First-principles data

Within Stillinger-Weber (force field), ordered Cd$_{0.25}$Zn$_{0.75}$S [Pm] (biaxial ε$_{∥}$ = -0.8%, (100) plane) is found to have a volume of 21 Å³/atom. Within DFT-LDA, 1T-SnS$_{2}$ is found to have a volume of 22 Å³/atom. In$_{3}$NPAs [Cm] (+0.8% axial strain in the [001] direction) was studied in PET-OMAD-S (machine-learned potential), where its volume equals 22 Å³/atom. Within PBE+D3, Ca$_{2}$ZnBi$_{2}$ [Ibam] is found to have a volume of 30 Å³/atom. Within GFN1-xTB (tight binding), bronze-phase TiO$_{2}$ (biaxial ε$_{∥}$ = +1.5%, (001) plane) is found to have a volume of 11 Å³/atom. Measurements on unstrained TiO2 (P42/mnm) find a volume of 10.40 Å³/atom (diffraction). Within RPBE, TiC [P6$_{3}$mc] is found to have a volume of 12 Å³/atom. In experiments on TiC (Fm-3m), the volume is 10.13 Å³/atom (diffraction). ZnS [P6$_{3}$/mmc] was studied in PET-OMat-S (machine-learned potential), where its volume equals 17 Å³/atom. Experiment gives ZnS (10-layer polytype, P63mc) a volume of 19.76 Å³/atom (diffraction). BaLa2MnO5 [I4/mcm] was studied in PBE+U, where its volume equals 16 Å³/atom. alpha-NaAlO$_{2}$ [R-3m] (-1% axial strain in the [1-100] direction) was studied in PBE+D3, where its volume equals 9 Å³/atom. Within DFT-LDA, LiTaO$_{3}$ [Pm-3m] is found to have a volume of 12 Å³/atom. In the lab, LiTaO3 (R3c) shows a volume of 10.57 Å³/atom (293 K, diffraction). Within GFN1-xTB (tight binding), In2GaAlN4 [Pm] is found to have a volume of 15 Å³/atom. Within DFT-LDA, GeSiCSn [P3m1] is found to have a volume of 17 Å³/atom.